Crystal & Space group & experiment & Theory & Result \\
\hline
tetragonal BaAg$_2$PbF$_8$ & I$\bar{4}$ & - & r²SCAN shifted to the HSE06 gap & refractive index at 589 nm (across c) 1.96; refractive index at 589 nm (along c) 1.90 \\
VF4 & C2/c & - & r²SCAN+U+rVV10 shifted to the HSE06 gap & refractive index at 589 nm (at 41° from c) 1.60; refractive index at 589 nm (along b) 1.65; refractive index at 589 nm (at 40° from a) 1.77 \\
SiO2 & Cmce & SiO2 (P3221): refractive index = 1.553 (at 589 nm, along c, mineralogical reference value); SiO2 (quartz, P3121): refractive index = 1.46 (single crystal, at 4300 nm, in the basal plane) & r²SCAN shifted to the HSE06 gap & refractive index at 589 nm (along a) 1.40; refractive index at 589 nm (along b) 1.41; refractive index at 589 nm (along c) 1.41 \\
hexagonal Y$_2$(SeO$_3$)$_3$ & P6$_3$/m & - & r²SCAN shifted to the HSE06 gap & refractive index at 589 nm (across c) 1.70; refractive index at 589 nm (along c) 1.78 \\
triclinic C$_{13}$H$_{22}$B$_2$N$_2$Zn & P$\bar{1}$ & - & r²SCAN+rVV10 shifted to the HSE06 gap & refractive index at 589 nm (at 31° from a) 1.67; refractive index at 589 nm (nearly perpendicular to the ab plane) 1.79; refractive index at 589 nm (at 36° from b) 1.85 \\
monoclinic Cu$_3$(TeO$_3$)$_2$F$_2$ & C2/m & - & r²SCAN+rVV10 shifted to the HSE06 gap & refractive index at 589 nm (at 45° from c) 1.94; refractive index at 589 nm (along b) 2.18; refractive index at 589 nm (at 30° from a) 2.19 \\
trigonal RbScSnI$_6$ & P312 & - & r²SCAN+rVV10 shifted to the HSE06 gap & refractive index at 589 nm (across c) 2.39; refractive index at 589 nm (along c) 2.17 \\
tetragonal CuBS$_2$ & I$\bar{4}$2d & - & r²SCAN shifted to the HSE06 gap & refractive index at 589 nm (across c) 2.83; refractive index at 589 nm (along c) 2.80 \\